DFT results

Zr6N5 (C2/m) | r2SCAN | G-modulus 123 GPa | tensile modulus 313 GPa
KGaO2 (Pna21) | r2SCAN | formation energy from the elements -2.0 eV per atom
GaTlSiO4 (Pna2_1), temperature: 300 | Boltzmann equation in PET-MAD, on a structure that the potential relaxed and DFT didn't | κC/(κP + κC) at 300 K (phonon BTE, ML potential) 38.70 % | four-phonon scattering fraction for heat-carrying phonons at 300 K (BTE, MLIP) 17.2 % | phonon mean free path at 50% cumulative lattice thermal conductivity at 300 K (BTE, machine-learning potential) 3.1 nm | κph(300 K) along a from Boltzmann transport with a machine-learned force field 0.88 W/mK | MLIP-based phonon thermal conductivity in the b direction at 300 K from Boltzmann transport theory 0.74 W/mK | phonon thermal conductivity along the c axis at 300 K from the BTE with an ML potential 0.81 W/mK
Zr2SiSe (P63/mmc), spin-orbit: if heavy | r2SCAN | r2SCAN resistivity of a square wire of width 8 nm at 300 K, including any spin-orbit correction 52.4 micro-ohm cm
AlYTeO6 (P-31c) | HSE06 | theoretical minimum vertical gap between the valence and conduction bands 5.76 eV
IrKO2 (P6_3/mmc) | r2SCAN | net spin moment 0.0 μ_B/atom
Zn2Al3SiAsTe7 (Pm), gap: HSE06, wavelength: 193, thickness: 500 | r2SCAN | theoretical Kane energy at the minimum direct band gap 0.28 eV
RuTiYO6 (Pmn2_1) | r2SCAN | min ω_opt(Γ) 78 1/cm
gallium nitride (F-43m), temperature: 300, grain: 20 | Boltzmann equation in PET-MAD, on a structure that the potential relaxed and DFT didn't | Tr(κL)/3 at 300 K (BTE, ML interatomic potential) 219.97 W/mK | BTE-calculated κ_latt in the direction of easiest heat flow at 300 K (ML interatomic potential) 219.97 W/mK | lowest principal lattice thermal conductivity (LTC) at 300 K from a phonon BTE calculation with a machine learning potential (MLP) 219.97 W/mK | κL,max/κL,min at 300 K (MLIP, BTE) 1.00 | mean phonon thermal conductivity κph at 300 K for isotopically pure material (Boltzmann transport, machine-learned force field) 319.56 W/mK | mean frequency-normalised phonon linewidth at 300 K from MLIP-based Boltzmann transport 0.15 % [measured: GaN (P63mc): thermal conductivity 2 W/(cm K), or 200 W/(m K) (300 K)]
SnSc2Se6 (P-31m) | r2SCAN+rVV10 | theoretical Eg 0.0 eV
V4GaN3 (P-6m2) | LDA | ρ_calc 6.92 g/cm³ | ΔE vs. competing phases 30 meV atom⁻¹ | density of states at the Fermi energy 0.23 per eV per atom
W3O8 (Cmmm) | r2SCAN+U | mean atomic volume 11 A^3/atom
Ba3SiO2N2 (Pnma), temperature: 300 | Boltzmann equation in PET-MAD, on a structure that the potential relaxed and DFT didn't | Tr(κL)/3 at 300 K (BTE, ML interatomic potential) 0.87 W/mK | BTE-calculated κ_latt in the direction of easiest heat flow at 300 K (ML interatomic potential) 1.06 W/mK | lowest principal lattice thermal conductivity (LTC) at 300 K from a phonon BTE calculation with a machine learning potential (MLP) 0.75 W/mK | κL,max/κL,min at 300 K (MLIP, BTE) 1.42 | mean phonon thermal conductivity κph at 300 K for isotopically pure material (Boltzmann transport, machine-learned force field) 0.87 W/mK | mean frequency-normalised phonon linewidth at 300 K from MLIP-based Boltzmann transport 5.98 %
NiNa6O4 (Cc) | r2SCAN+U | theoretical minimum vertical gap between the valence and conduction bands 1.64 eV
YSn2 (Cmcm), spin-orbit: if heavy | the bands' velocities (r2SCAN, with PBEsol's spin-orbit correction) | r2SCAN plasma frequency 4.90 eV
chalcopyrite cadmium germanium phosphide, temperature: 300 | r2SCAN | c-axis lattice thermal conductivity at 300 K from the Boltzmann transport equation with r2SCAN 14.03 W/mK [measured: thermal conductivity 11 W/(m K) (300 K)]